Calculated properties

Measurements on bulk GaP (F-43m) find a smallest direct gap of 2.9 eV. PBEsol+D3(BJ) predicts that a (110)-oriented surface of zinc-blende gallium(III) phosphide (F-43m, #216) (slab thickness = 7.8 Å) has a calculated minimum direct band gap of 1.889 eV. GGA-PBE gives Ta2LiNaO6 (R3, #146) a mean atomic volume of 12 A^3/atom. GGA-PBE predicts that C substituting for N (next to 3 Al and 1 Ga) in GaAlN2 (P3m1) (1 in 18) (remark: doubtful: it includes the strain energy of another functional's geometry) has a substitution energy of 4.2 eV. GGA-PBEsol gives a neutral titanium antisite on the aluminum site (TiAl) (site 1 of 2) in Al6TiTa (P-6m2, #187) (supercell size: 24 atoms) a DOS within ~0.4 eV of E_F of 0.589 states/eV per atom. GGA-PBE gives a (110)-oriented surface of CdMgLi2 (Fm-3m, #225) (slab thickness = 11.8 Å) a mean nearest-neighbour (NN) spacing of 2.862 angstrom, an extent of the slab's atomic coordinates along the surface normal of 9.972 angstrom and a shortest interatomic distance d_min of 2.806 angstrom. GGA-PBEsol gives HfTiC2 (P4/mmm) an elastic stiffness coefficient c33 of 554.8 GPa, an elastic stiffness coefficient c44 of 166.9 GPa, a Poisson's ratio (Hill) of 0.207, an aggregate compressional wave velocity V_P of 7.372 km s⁻¹, a transverse acoustic velocity v_T in polycrystalline form of 4.479 km s⁻¹ and a Debye temperature derived from elastic moduli of 658.0 K. rigid-ion Morse (force field) predicts that SnGeSi4O12 (C2, #5) has an arithmetic mean of the Voigt and Reuss shear moduli of 23.54 GPa, a Young's modulus E in the Hill approximation of 55.98 GPa, a highest zone-center phonon frequency of the computed cell of 1039 cm-1, a GeSi2O6–SnSi2O6 mixing energy (C2 endmembers as reference) of 6.654 meV atom⁻¹, a Poisson's ratio (Hill) of 0.189 and an aggregate compressional wave velocity V_P of 4.378 km s⁻¹. Experimentally, bulk BAs (zinc blende, F-43m) has a smallest direct gap of 4.12 eV (300 K, spectroscopic ellipsometry). r²SCAN gives a sheet of BAs (P63/mmc) (2 layers) a calculated minimum direct band gap of 0.483 eV. GGA-PBEsol predicts that Au substituting for Ru in TaWMoRu (F-43m) (1 in 8) has an a-axis length of 6.286 angstrom, a ⟨d⟩ from the doped site to its 8 NNs of 2.779 angstrom and a relative change in volume per atom of 0.809 %. r2SCAN+rVV10 gives a 2D sheet of lead(IV) fluoride (I4/mmm, #139) (N = 2 layers) an electron affinity χ of 8.2 eV. GGA-PBEsol predicts that a tin atom occupying an aluminum lattice site (SnAl) (site 2 of 2) in Al2HgSe4 (C2, #5) (10% Sn-doped, under +3% (110) epitaxial strain) (remark: doubtful: the moment doesn't fit the electron count, so bands are partly filled on this k-mesh) has a M_tot per cell of 0.767 Bohr magnetons and a largest local magnetic moment (spin contribution) of 0.121 Bohr magnetons. GGA-PBEsol predicts that a (110)-oriented surface of TaHfC2 (P4/mmm, #123) (slab thickness = 11.3 Å) has a mean nearest-neighbour (NN) spacing of 2.191 angstrom, an extent of the slab's atomic coordinates along the surface normal of 9.096 angstrom and a shortest interatomic distance d_min of 2.069 angstrom. DFT-LDA gives the (10-10) surface of NiFe (R-3m) (3.6 Å film) a DOS within ~0.2 eV of E_F of 1.214 states/eV per atom, a spin polarization P close to the Fermi level of -70.16 % and a largest local magnetic moment (spin contribution) of 2.954 Bohr magnetons. PBE+D3 gives a carbon atom occupying a nitrogen lattice site (CN) in ZnBa2N2 (Immm, #71) (10% C-doped, under -1% (100) epitaxial strain) a M_tot per cell of 1 Bohr magnetons and a largest local magnetic moment (spin contribution) of 0.494 Bohr magnetons. GGA-PBEsol predicts that a lead atom occupying a gallium lattice site (PbGa) in GaInO3 (R-3, #148) (12.5% Pb-doped) has an a-axis length of 5.314 angstrom, a length of lattice vector c of 14.19 angstrom, a ⟨d⟩ from the doped site to its 6 NNs of 2.243 angstrom and a relative change in volume per atom of 3.306 %. As measured, GaTe (C2/m) has a band gap of 1.67 eV (nanostructure, 4 layers, room-temperature photoluminescence peak). HSE06@PBE predicts that a 2D sheet of monoclinic gallium(II) telluride (1-layer) has a calculated band-gap energy of 2.0 eV. r²SCAN gives a (100)-oriented surface of Au2Pt3Ag (C2, #5) (slab thickness = 7.0 Å) a work function of 5.5 eV. HSE06@PBE gives a 2D sheet of 3R-molybdenum(IV) selenide (R3m, #160) (N = 2 layers) (remark: doubtful: the step to a band edge, which was taken from another method's bands, may not hold here) an IP of 5.3 eV. In experiments on AgCl (Fm-3m), the electron affinity is 3 eV. HSE06@PBE predicts that a (001)-oriented surface of rock-salt silver(I) chloride (Fm-3m, #225) (slab thickness = 8.2 Å) has an electron affinity χ of 4.0 eV. GGA-PBEsol predicts that a (11-20)-oriented surface of lithium calcium hexafluoroaluminate (P312, #149) (slab thickness = 10.0 Å) has an IP of 8.5 eV. MEAM (force field) predicts that a (11-20)-oriented surface of NiCo (P-6m2, #187) (slab thickness = 4.9 Å) has a surface energy γ of 2.0 J m⁻². Experiment gives MgO (Fm-3m) an ionisation energy of 9.1 eV (UPS). r²SCAN predicts that a (10-10)-oriented surface of wurtzite magnesia (slab thickness = 5.7 Å) has an IP of 5.8 eV. Experimentally, KHF2 (I4/mcm) has a volume of 13.68 Å³/atom (diffraction). RPBE gives α-potassium hydrogen fluoride a mean atomic volume of 15 A^3/atom. r2SCAN+D3(BJ) gives a 2D sheet of GaInSe2 (R3m, #160) (N = 3 layers) a calculated band-gap energy of 1.1 eV. PBE+D4 gives a 2D sheet of silver difluoride (P2_1/c, #14) (1-layer) a DOS within ~0.2 eV of E_F of 0.816 states/eV per atom. rVV10 gives Al2CuRh (P4/mmm, #123) a calculated band-gap energy of 0.0 eV. r2SCAN+rVV10 gives the (11-20) surface of wurtzite MgTe (P63mc) (13.7 Å film) an IP of 6.2 eV. GGA-PBEsol predicts that Rh2CeP2 (P4/nmm, #129) (remark: doubtful) has a DOS within ~0.2 eV of E_F of 0.876 states/eV per atom. In the lab, Bi (phase not stated) shows a mean surface energy of 0.5 J/m² (513 K). GGA-PBE predicts that a (11-20)-oriented surface of rhombohedral elemental bismuth (slab thickness = 11.5 Å) has a surface energy γ of 0.4 J m⁻². GGA-PBEsol predicts that Sc2InGaO6 (R3) has a formation energy from the elements of -2.7 eV/atom. WC gives neutral oxygen in an interstitial position (O_i) in CsBC7 (Amm2, #38) (supercell size: 36 atoms) (remark: doubtful: the moment doesn't fit the electron count, so bands are partly filled on this k-mesh) a calculated max. energy gap near E_F of 0.407 eV and a calculated ε(lowest unoccupied) − ε(highest occupied) of 0.000 eV. DFT-LDA gives a 2D sheet of Mo3S4Se2 (Cm, #8) (1-layer) an IP of 5.8 eV.